Measurements on WP (Pnma) find a volume of 14.39 Å³/atom (diffraction). At the DFT (PBE) level, tetragonal WP (I4_1md, No. 109) shows a mean atomic volume of 14.7 Å^3/atom.